DFT results

Crystal  Symmetry  Case  Theory  Result  experiment
GeS  Cmcm  -  r2SCAN+rVV10  volume 23.9 Å³/atom  GeS (Pnma): volume = 20.48 Å³/atom (diffraction)
Er-Ti-Pt compound ErTi₂Pt₉  #123  -  DFT-r2SCAN  volume 15.6 Å³/atom  -
LiV2O2F  P-3m1  -  r2SCAN+U  density 4.25 g/cm³; energy above competing phases 334 meV/atom  -
Sc-Rh-Al compound Sc₃Rh₄Al  #123  -  DFT-PBEsol  shear modulus 72 GPa; Young's modulus 188 GPa  -
barium bismuth telluride (Ba₂BiTe)  #12  -  r2SCAN+rVV10  bulk modulus 28 GPa  -
Ba-Pt-Be compound BaPt₂Be₂  #139  (001) face  DFT-r2SCAN  work function 1.70 eV  -
Au₃CuSi₂Te₈Zn₂  #3  -  perturbation theory (r2SCAN)  electronic permittivity, as AMSET was given it 6.0  -
La2ZnO2  I4/mmm  -  DFT-r2SCAN  contrast of the reflectance between polarisations at 633 nm 4 points; mean ε2 of the transitions between bands from 800 to 2500 nm 6.0; mean absorption of a small sphere in water from 700 to 1350 nm 20.8 μm² per μm³; mean absorption of a small sphere in water from 400 to 700 nm 20.9 μm² per μm³  -